DFT results

compound, symmetry, case, method, result, measured
CsAuHg intermetallic, I-42m, -, r2SCAN, total magnetic moment per atom 0.00 Bohr magnetons per atom, -
Ba2PN3, Cmcm, -, r2SCAN, average volume per atom 17.3 Å3/atom, -
calcium rhodium boride (CaRh2B2), Fddd, -, r2SCAN, modulus of rigidity 57 GPa; Young's modulus of elasticity 154 GPa, -
dinickel orthosilicate spinel, -, -, HSE06, average volume per atom 9.3 Å3/atom, "volume 9.30 Å³/atom (293 K, diffraction)"
rubidium palladium telluride (Rb2Pd3Te4), R-3m, -, r2SCAN, total magnetic moment per atom 0.00 Bohr magnetons per atom, -
iron chromium fluoride (FeCrF6), Fm-3m, -, r2SCAN+U, formation enthalpy -2.81 eV per atom, -
Rb2PdS6, C2/m, -, r2SCAN+rVV10, formation enthalpy -0.64 eV per atom, -
strontium iron zirconium oxide (Sr4Fe3ZrO12), R-3, -, r2SCAN+U, average volume per atom 12.1 Å3/atom, -
diantimony trisulfide, P21/m, -, r2SCAN+rVV10, average volume per atom 25.9 Å3/atom, Sb2S3 (Pnma): volume 24.41 Å³/atom (diffraction)
In2SiF6, Fm-3m, -, r2SCAN, average volume per atom 16.7 Å3/atom, -
Ag3CoF6, P21/c, -, r2SCAN+U, ρ_calc 6.03 g/cm³, -
HfIrSn intermetallic, P-62m, -, r2SCAN, B0 180 GPa, -
CsRuP, P4/nmm, -, PBE, formation enthalpy -0.56 eV per atom, -
KGe2N3, C2/c, -, r2SCAN, formation enthalpy -0.31 eV per atom, -
Ru2CuBe3, P-3m1, no spin, r2SCAN, modulus of rigidity 92 GPa; Young's modulus of elasticity 242 GPa, -
sodium manganese chromium sulfide (NaMnCr3S6), C2, -, HSE06, total magnetic moment per atom 1.27 Bohr magnetons per atom, -
monoclinic digallium trisulfide, -, -, r2SCAN+rVV10, ρ_calc 3.65 g/cm³; energy above the lowest-energy combination of other phases -35 meV atom⁻¹, density 3.7 g/cm³
CdMnOF2, I212121, start: HSE06, spin-polarised G0W0 from HSE06 (with PBEsol+U's spin-orbit coupling added), HSE06+G0W0 band gap with spin-orbit coupling 3.65 eV; exchange splitting of the conduction band minimum from G0W0 on top of HSE06 including spin-orbit coupling 0.00 eV, -
Yb4Sb2O, I4/mmm, -, r2SCAN+rVV10, average volume per atom 24.2 Å3/atom, -
BeH2F2, P43212, -, PBE, ρ_calc 1.70 g/cm³; energy above the lowest-energy combination of other phases 22 meV atom⁻¹; atomisation energy per atom 4.05 eV per atom, -
rutile-type cobaltous fluoride, -, element: Co, PBEsol+U+V, mean linear-response U 7.14 eV; average metal–ligand intersite Hubbard V from linear response 1.01 eV; fraction of d character at the top of the valence band in PBEsol+U+V 44 %, -
CuPt11O16, P-42m, -, r2SCAN, computed band-gap energy 0.00 eV, -
ThIrSi, P63/mmc, -, r2SCAN, formation enthalpy -1.08 eV per atom, -
lithium neodymium carbide (Li7NdC2), P4/mmm, -, optB88-vdW, ρ_calc 1.83 g/cm³; DOS(EF) 0.53 per eV per atom, -